{"formula": "Ba₃B₂S₆", "sg": "C2/c, #15", "xc": "r²SCAN+rVV10", "effective mass of holes in the [10−1] direction [m_0]": 1.1, "effective mass of holes in the b direction [m_0]": 1.5, "effective hole mass 24° away from the [101] direction [m_0]": 40}
{"formula": "Ni₄In₂N", "sg": "I4/mmm, #139", "xc": "r2SCAN", "formation energy per atom [eV/atom]": -0.06}
{"formula": "C₁₅H₁₀O₂", "sg": "P-1, #2", "xc": "r²SCAN+rVV10", "average volume per atom [A^3/atom]": 9.5, "experiment": "volume = 9.78 Å³/atom (296 K, diffraction)"}
{"formula": "BaMg₃Al₂", "sg": "C2/m, #12", "xc": "r2SCAN", "bare intraband plasma frequency ħω_p [eV]": 3.40, "minimum unscreened plasma energy over polarizations [eV]": 2.48, "energy of the lowest-lying plasmon [eV]": 10.57, "negative of the ratio of the real to the imaginary part of the permittivity at 633 nm": 0.15, "percentage of solar radiation absorbed by an opaque slab [%]": 38, "visible transmittance T_vis at a film thickness of 10 nm [%]": 20}
{"formula": "CaCu₂Ga₅", "sg": "Immm, #71", "xc": "r2SCAN", "N_3d(EF) of Ca in states/(eV·Ca atom)": 0.22, "N_3d(EF) of Cu in states/(eV·Cu atom)": 0.084, "N_4s(EF) of Ga in states/(eV·Ga atom)": 0.071, "N_4p(EF) of Ga in states/(eV·Ga atom)": 0.23}
{"formula": "BiVSe₂", "sg": "C2, #5", "xc": "r2SCAN", "magnitude of ms(V) with SOC [Bohr magnetons]": 1.77}
{"formula": "Zr4AuGaC2", "sg": "P-6m2", "xc": "r2SCAN", "N_4d(EF) of Zr in states/(eV·Zr atom)": 0.84, "N_5d(EF) of Au in states/(eV·Au atom)": 0.11, "N_4s(EF) of Ga in states/(eV·Ga atom)": 0.023, "N_4p(EF) of Ga in states/(eV·Ga atom)": 0.29, "N_2p(EF) of C in states/(eV·C atom)": 0.13}
{"formula": "Ag₂As₂O₇", "sg": "C2/c, #15", "xc": "r2SCAN", "modulus of rigidity (G) [GPa]": 19.3, "Young's modulus [GPa]": 51.4, "ν": 0.33, "theoretical density [g/cm3]": 4.98, "bulk modulus [GPa]": 38.6, "universal anisotropy factor AU": 6.1}
{"formula": "C15H23NO", "sg": "C2", "xc": "r²SCAN+rVV10", "computed band gap [eV]": 4.11}
{"formula": "Pd₈CuBi₂", "sg": "C2/m, #12", "xc": "r2SCAN", "interband part of Im ε(ω) at a photon energy of 3 eV": 10, "interband part of Im ε(ω) at a photon energy of 5 eV": 6.7}
{"formula": "Zr₂CSe", "sg": "R-3m, #166", "xc": "r2SCAN", "average volume per atom [A^3/atom]": 16.7}
{"formula": "BaSb₂O₆ (barium metaantimonate)", "sg": "P-31m, #162", "xc": "r2SCAN", "electron occupation of the 2p subshell per oxygen atom": 5.1, "centre of gravity of the occupied O 2p states with respect to the top of the valence band [eV]": -1.65}
{"formula": "BiSbTe₃", "sg": "P2₁/m, #11", "xc": "r²SCAN+rVV10", "average Bi Bader charge [e]": 0.77, "average Sb Bader charge [e]": 0.65, "average Te Bader charge [e]": -0.47}
{"formula": "CoMn₂V₃(PO₄)₆", "sg": "P1, #1", "xc": "HSE06", "largest sphere-integrated Mn moment magnitude [Bohr magnetons]": 4.36, "largest sphere-integrated Co moment magnitude [Bohr magnetons]": 2.62, "largest sphere-integrated V moment magnitude [Bohr magnetons]": 0.82}
{"formula": "Hf₂Au", "sg": "I4/mmm, #139", "xc": "r2SCAN", "λ at the reflectance dip [nm]": 490, "reflectance at the dip [%]": 48}
{"formula": "SrLa₂O₄", "sg": "Fd-3m, #227", "xc": "r2SCAN", "energy separation ΔE to the next valence band [eV]": 0.00}
{"formula": "FeNiIr₂", "sg": "I-4m2, #119", "xc": "r2SCAN", "Fe magnetic moment [Bohr magnetons]": 3.15, "Ni magnetic moment [Bohr magnetons]": 0.62}
{"formula": "C₈H₂₆O₄Pt₂", "sg": "P-1, #2", "xc": "r2SCAN", "Eg (r2SCAN, no SOC) [eV]": 3.43}
{"formula": "Mn2SnV3(PO4)6", "sg": "P1", "xc": "r²SCAN+U", "average volume per atom [A^3/atom]": 12.4}
{"formula": "SrNiUS4", "sg": "P21/m", "xc": "r2SCAN", "magnetic moment [μB/atom]": 0.17}
{"formula": "Li₂SnF₆ (lithium hexafluorostannate)", "sg": "P-31m, #162", "xc": "HSE06", "computed band gap [eV]": 7.83}
{"formula": "La₂Pd₂Cu₃", "sg": "C2/m, #12", "xc": "r2SCAN", "density of states at the Fermi level [per eV per atom]": 0.44}
{"formula": "Ni4B3", "sg": "Pnma", "xc": "r2SCAN", "modulus of rigidity (G) [GPa]": 118, "Young's modulus [GPa]": 310, "ν": 0.31, "theoretical density [g/cm3]": 7.72, "bulk modulus [GPa]": 277, "universal anisotropy factor AU": 0.23, "experiment": "density = 7.55 g/cm³ (o-Ni4B3, orthorhombic)"}
{"formula": "Li2MnSnO4", "sg": "I-4m2", "xc": "r²SCAN+U", "in-plane (ab) electron effective mass [m_0]": 0.40, "me* along c [m_0]": 0.42}